Calculated properties

crystal	space group	case	lab value	functional	remark	result
Sr2H2ClBr	P4mm	-	-	DFT (PBEsol)	-	a 4.110 Å; length of lattice vector c 7.053 Å
TiSnS4	P2/m	Sn-site Nb, substitution level 1/4	-	PBE+D3(BJ)	-	a 5.604 Å; b 3.525 Å; length of lattice vector c 6.121 Å; average nearest-neighbor distance at the 6-coordinate dopant site 2.460 Å; volume change per atom -1.499 %
ordered SrZr0.5Ti0.5O3	I4/m	-	-	DFT (PBEsol)	-	a 5.605 Å; length of lattice vector c 8.071 Å; theoretical density 5.374 g/cm^3; mean distance to the closest neighbouring atom 2.094 Å; minimum atomic pair distance r_min 1.956 Å
ordered Hf0.5Zr0.25Ti0.25O2	I-42m	-	-	DFT (PBE)	-	a 5.045 Å; length of lattice vector c 10.51 Å; theoretical density 7.745 g/cm^3; mean distance to the closest neighbouring atom 1.983 Å; mean bond length at the Hf site for 4-fold coordination 2.047 Å
GePb3C3Sn	P3m1	-	-	DFT (PBEsol)	-	a 3.853 Å; length of lattice vector c 12.86 Å; theoretical density 8.523 g/cm^3; mean distance to the closest neighbouring atom 2.306 Å; minimum atomic pair distance r_min 2.182 Å
MnCoNi2	Pmmm	-	-	DFT (PBEsol)	not the ground state	a 2.438 Å; b 3.498 Å; length of lattice vector c 4.886 Å; theoretical density 9.218 g/cm^3; mean distance to the closest neighbouring atom 2.421 Å; minimum atomic pair distance r_min 2.405 Å
LaIr2As2	Cmme	As-site Ga (5-fold site), substitution level 1/12	-	DFT (PBE)	-	a 6.150 Å; b 6.160 Å; length of lattice vector c 10.05 Å; average nearest-neighbor distance at the 5-coordinate dopant site 2.595 Å; volume change per atom 0.287 %
ordered Ta0.5Nb0.5W	P2/m	Nb-site Zr, 12.5% Zr doping	-	DFT (PBE)	-	a 2.818 Å; b 4.581 Å; length of lattice vector c 5.367 Å; average nearest-neighbor distance at the 8-coordinate dopant site 2.841 Å; volume change per atom 0.568 %
IrAl2	P4/mmm	Al-site Sn, substitution level 1/16	-	DFT (PBE)	-	a 4.296 Å; length of lattice vector c 2.807 Å; average nearest-neighbor distance at the 10-coordinate dopant site 2.980 Å; volume change per atom 0.124 %
m-ZrO2	-	-	a = 5.147, b = 5.205, c = 5.319 Å (powder XRD, on the paper's own axes), density = 5.65 g/cm³ (monoclinic)	DFT (PBEsol)	-	a 5.128 Å; b 5.212 Å; length of lattice vector c 5.296 Å; theoretical density 5.864 g/cm^3; mean distance to the closest neighbouring atom 2.083 Å; ∠(a, c) of the conventional cell 99.61 deg
ordered Sn0.5GeSi1.5N4	C2	-	-	DFT (r2SCAN)	-	a 9.475 Å; b 6.794 Å; length of lattice vector c 6.642 Å
ordered In0.4Ga0.4Al0.2As	R3m	Ga-site Zn (site 2 of 2), substitution level 1/8	-	DFT (PBE)	-	a 4.173 Å; length of lattice vector c 51.50 Å; average nearest-neighbor distance at the 4-coordinate dopant site 2.505 Å; volume change per atom -0.376 %
TlGaPAs	P3m1	-	-	DFT (PBEsol)	-	a 4.094 Å; length of lattice vector c 6.835 Å; theoretical density 6.360 g/cm^3; mean distance to the closest neighbouring atom 2.489 Å; minimum atomic pair distance r_min 2.454 Å
MnZnOTe	P3m1	-	-	DFT (PBE)	-	a 3.911 Å; length of lattice vector c 6.244 Å; theoretical density 5.298 g/cm^3; mean distance to the closest neighbouring atom 2.193 Å; minimum atomic pair distance r_min 1.965 Å
TiTaAl6	P4/mmm	-	-	DFT (r2SCAN)	-	a 3.824 Å; length of lattice vector c 8.551 Å
damiaoite (PtIn2)	-	In-site Mg, 12.5% Mg doping	-	DFT (PBEsol)	-	a 6.344 Å; average nearest-neighbor distance at the 4-coordinate dopant site 2.749 Å; volume change per atom -0.747 %